Calculated properties

When SrTiO3 (space group P4mm) (at 3 GPa) is calculated with PBEsol, the average volume per atom is 12 A^3/atom. In the lab, SrTiO3 (Pm-3m) at ambient pressure shows a volume of 11.85 Å³/atom (diffraction).

When T′-phase CuO<sub>4</sub>Pr<sub>2</sub> (pressure: 7.5 GPa) is calculated with PBE, the average volume per atom is 13 A^3/atom. Experiment gives CuO4Pr2 (I4/mmm) at ambient pressure a volume of 13.69 Å³/atom (diffraction).

We ran r2SCAN on LiPdSn<sub>2</sub> (space group Fm-3m, no. 225) and found that its average volume per atom is 19 A^3/atom.

When CdMg<sub>2</sub>O<sub>6</sub>Zn<sub>3</sub> (space group Pmmm, no. 47) ((001) biaxial strain, ε = +1.6%) is calculated with r2SCAN, the average volume per atom is 10 A^3/atom.

We ran PBEsol on HfTaCSn (space group P3m1) and found that its average volume per atom is 19 A^3/atom.

We ran MACE-MPA-0 (machine-learned potential) on AuCoCu<sub>2</sub>Sn<sub>4</sub> (space group P2/m, no. 10) and found that its average volume per atom is 20 A^3/atom.

We ran PET-MAD-S 1.6 (machine-learned potential) on Pb<sub>3</sub>Pt<sub>4</sub>Si (space group Pm, no. 6) (remark: doubtful: it relaxed to a cell whose proportions differ from the given one's by over 8%) and found that its average volume per atom is 21 A^3/atom.

We ran MACE-MPA-0 (machine-learned potential) on HfO<sub>6</sub>SiSn (space group P222<sub>1</sub>, no. 17) (P2221 atomic arrangement with 100% mixed pairs) and found that its average volume per atom is 20 A^3/atom.

We ran SevenNet-0 (machine-learned potential) on CsLaNbO<sub>6</sub>Ti (space group F-43m, no. 216) and found that its average volume per atom is 13 A^3/atom.

When hexagonal BaTiO3 (space group P63/mmc) (-3% biaxial strain in the (0001) plane) is calculated with rigid-ion Morse (force field), the average volume per atom is 13 A^3/atom. When unstrained BaTiO3 (P63/mmc) is measured, the volume is 13.21 Å³/atom (296 K, diffraction).

When Cd<sub>2</sub>CoO<sub>6</sub>Te (space group Fm-3m, no. 225) is calculated with PET-OMat-S (machine-learned potential), the average volume per atom is 12 A^3/atom.

When ordered ZnZr<sub>0.5</sub>Ti<sub>0.5</sub>O<sub>3</sub> (space group C2/m, no. 12) is calculated with PBE, the average volume per atom is 13 A^3/atom.

We ran LDA on L12 Al<sub>3</sub>Sc (space group Pm-3m, no. 221) and found that its average volume per atom is 16 A^3/atom.

We ran SevenNet-0 (machine-learned potential) on I<sub>2</sub>OSr<sub>2</sub> (space group Cmmm, no. 65) and found that its average volume per atom is 32 A^3/atom. Measurements on I2OSr2 (Ibam) find a volume of 31.09 Å³/atom (173 K, diffraction).

We ran PET-OMAD-S (machine-learned potential) on ordered MgTe<sub>0.5</sub>S<sub>0.5</sub> (space group P-4m2, no. 115) and found that its average volume per atom is 27 A^3/atom.

We ran Stillinger-Weber (force field) on SeTe<sub>5</sub>Zn<sub>6</sub> (space group P31m, no. 157) and found that its average volume per atom is 27 A^3/atom.

When AgAuCl<sub>6</sub>CsK (space group P4<sub>2</sub>/mmc, no. 131) is calculated with PET-OMat-S (machine-learned potential), the average volume per atom is 28 A^3/atom.

When CoFe<sub>2</sub>Ni<sub>3</sub>Pd<sub>2</sub> (space group C2/m, no. 12) ((010) biaxial strain, ε = +1.6%) is calculated with PBEsol, the average volume per atom is 12 A^3/atom.

When Sn<sub>2</sub>W (space group P6<sub>2</sub>22, no. 180) is calculated with AM05 (remark: doubtful), the average volume per atom is 19 A^3/atom.

When MgCd2ZnO4 (space group Pm) (-1.6% biaxial strain in the (100) plane) is calculated with MACE-MPA-0 (machine-learned potential), the average volume per atom is 14 A^3/atom.

When HfZr2VS8 (space group P-4m2) is calculated with MACE-MPA-0 (machine-learned potential), the average volume per atom is 20 A^3/atom.

When ilmenite-type O<sub>3</sub>SnZn is calculated with PBEsol, the average volume per atom is 11 A^3/atom.

We ran SevenNet-0 (machine-learned potential) on Co<sub>6</sub>Ge<sub>3</sub>Si<sub>3</sub>Zr (space group P-6m2, no. 187) (pressure: 6 GPa) and found that its average volume per atom is 12 A^3/atom.

When Sn (space group P63/mmc) is calculated with LDA, the average volume per atom is 33 A^3/atom. Experiment gives Sn (I41/amd) a volume of 27.05 Å³/atom (diffraction).

When MnMo (space group Pm-3m, no. 221) is calculated with MACE-MPA-0 (machine-learned potential), the average volume per atom is 13 A^3/atom.

We ran LDA on RbAu5 (space group P6/mmm) and found that its average volume per atom is 21 A^3/atom. In the lab, RbAu5 (P6/mmm) shows a volume of 21.30 Å³/atom (diffraction).

We ran PET-OMat-S (machine-learned potential) on Hf2WMo2C5 (space group R-3m) and found that its average volume per atom is 11 A^3/atom.

We ran PET-OMat-S (machine-learned potential) on ordered Ta<sub>0.25</sub>Nb<sub>0.75</sub>C (space group Cmmm, no. 65) and found that its average volume per atom is 11 A^3/atom.

We ran PBEsol on ordered SrAl<sub>0.25</sub>Ga<sub>0.75</sub>SiH (space group P3m1, no. 156) and found that its average volume per atom is 18 A^3/atom.

When ordered Sn<sub>0.5</sub>Ge<sub>0.5</sub> (space group F-43m, no. 216) is calculated with PBE, the average volume per atom is 30 A^3/atom.

We ran PBE on AuBi<sub>4</sub>PdSb<sub>4</sub> (space group C222, no. 21) and found that its average volume per atom is 29 A^3/atom.

We ran rSCAN on MgAgAs-type AuLuSn and found that its average volume per atom is 24 A^3/atom. As measured, it has a volume of 23.58 Å³/atom (diffraction).